Calculated properties

HSE run on SnMgN2 in Fd-3m, #227 finished: theoretical band gap Eg = 3.19 eV [experiment: SnMgN2 (alloy, Fm-3m): band gap = 2.3 eV]
DD-RSH-CAM run on Al4Si3P8 in P3m1, #156 finished: theoretical band gap Eg = 0.91 eV
r²SCAN, harmonic run on Pd2K in Fd-3m, #227 finished: min. optical phonon freq. at Γ (DFT-r2SCAN, neg. if imag.) = 100 1/cm, r2SCAN maximum zone-center phonon frequency without the nonanalytic correction = 207 1/cm, ω_min at cell-doubling q-points (r2SCAN, negative if imaginary) = 60 1/cm, phonon ω_min (r2SCAN, negative if imaginary, else 0) = 0 1/cm, highest lattice vibrational frequency from the r2SCAN meta-GGA = 207 1/cm, average phonon frequency (r2SCAN) = 127 1/cm
derived from HSE06, and from the study of doping limits (r²SCAN+rVV10, against HSE06's band edges) run on ordered K0.75Li0.25Si in P2_13, #198 finished: Fermi energy range ΔEF between the two doping limits = 0.70 eV
r²SCAN+rVV10 run on SnHg2Ag2Zr15 in P4_2/m, #84, (110) surface finished: surface formation energy = 2.05 J/m²
r²SCAN run on Zr24RuW7N48 in Cm, neutral N vacancy, N-rich finished: formation enthalpy = -1.44 eV
G0W0 from r²SCAN (with r²SCAN's spin-orbit coupling added) run on BeZn2HgTe4 in I-42m, #121 finished: theoretical spin-orbit-corrected G0W0 minimum direct gap = 1.93 eV, theoretical ΔEg (direct minus fundamental, SOC-corrected G0W0) = 0.00 eV
r²SCAN+rVV10 run on SnRa3Si3Se in Cm, #8 finished: net spin moment = 0.00 Bohr magnetons per atom